Simulation summary

Compound & Symmetry & Theory & Average volume per atom [Å³/atom] & experiment \\
\hline
spinel-type potassium cadmium cyanide & - & PBE+D3 & 24.3 & volume 24.06 Å³/atom (diffraction) \\
SmPO4 & P21/c & DFT-HSE06 & 11.9 & volume 11.76 Å³/atom (diffraction) \\
Lu₅Si₃ & P6₃/mcm, No. 193 & PBE0 & 22.6 & volume 22.35 Å³/atom (diffraction) \\
hexagonal Mn₅Si₃ & P6₃/mcm, No. 193 & DFT-HSE06 & 13.7 & volume 12.38 Å³/atom (diffraction) \\
NaCl-type potassium hydride & - & DFT-r2SCAN & 22.6 & volume 23.15 Å³/atom (diffraction) \\
Mn3O4 & I41/amd & vdW-DF3-opt2 & 10.9 & volume 11.25 Å³/atom (295 K, diffraction) \\
osmium sesquisilicide & Pbcn, No. 60 & vdW-DF3-opt2 & 14.1 & volume 13.74 Å³/atom (diffraction) \\
rutile manganous fluoride & - & vdW-DF3-opt2 & 13.1 & volume 13.11 Å³/atom (diffraction) \\
alpha-FeP4 & P21/c & BEEF-vdW & 14.6 & FeP4 (C2221): volume 14.13 Å³/atom (diffraction) \\
orthorhombic GeS & Pnma & MACE-MPA-0 (a learned potential that was trained on PBE), at its own relaxed structure and not DFT's & 22.0 & volume 20.48 Å³/atom (diffraction) \\
Na₂CdSnS₄ & C2, No. 5 & HSEsol & 26.1 & - \\
Ba₄Ge₃S₉Cl₂ & P6₃, No. 173 & LAK & 29.3 & volume 27.96 Å³/atom (293 K, diffraction) \\
Ba₂BiFeS₅ & Pnma, No. 62 & DFT-PBE & 27.3 & volume 26.52 Å³/atom (293 K, diffraction) \\
calcium tantalum oxynitride & Pmc2₁, No. 26 & SCAN & 12.2 & - \\
o-lithium tetrahydridoborate & - & rVV10 & 8.3 & - \\
alpha-niobium hemicarbide & Pnma, No. 62 & DFT-PBE & 14.1 & - \\
lanthanum oxide bromide & P4/nmm, No. 129 & revPBE+D3 & 21.0 & volume 21.07 Å³/atom (diffraction) \\
half-Heusler HfPdSn & - & DFT (LDA) & 20.1 & volume 20.83 Å³/atom (diffraction) \\
antimony sulfide bromide & Pnma, No. 62 & DFT-PBE & 31.0 & volume 26.01 Å³/atom (diffraction) \\
delta-NaAsSe₂ & - & r²SCAN0 & 26.8 & volume 26.13 Å³/atom (diffraction) \\
KNbO3 & Pm-3m & revTPSS & 12.9 & KNbO3 (P4mm): volume 12.98 Å³/atom (diffraction) \\
zinc chromite & Fd3̄m, No. 227 & BLYP & 10.9 & volume 10.32 Å³/atom (298 K, diffraction) \\
rhombohedral bismuth iron oxide & - & PBE0 & 12.6 & volume 12.40 Å³/atom (10 K, diffraction) \\
L21 Ru₂TiSi & - & vdW-DF3-opt2 & 13.3 & - \\
bct indium metal & - & vdW-DF-cx & 25.8 & volume 26.14 Å³/atom (diffraction) \\
delafossite LaCuO₂ & - & vdW-DF2 & 19.4 & volume 18.10 Å³/atom (diffraction) \\
antifluorite dilithium selenide & Fm3̄m, No. 225 & vdW-DF-cx & 18.0 & volume 18.05 Å³/atom (diffraction) \\
CsOs₂O₆ & Fd3̄m, No. 227 & MS2 & 14.5 & - \\
tungsten tetrachloride oxide & I4, No. 79 & DFT-r2SCAN & 25.6 & volume 23.94 Å³/atom (diffraction) \\
B33 HfPt & Cmcm & DFT-r2SCAN & 18.6 & HfPt (Pm-3m): volume 16.85 Å³/atom (diffraction) \\
Tl₂Hg₃S₄ & C2/c, No. 15 & DFT-PBEsol & 25.2 & volume 25.07 Å³/atom (293 K, diffraction) \\
D022 TaPd₃ & I4/mmm, No. 139 & BEEF-vdW & 15.8 & volume 15.01 Å³/atom (diffraction) \\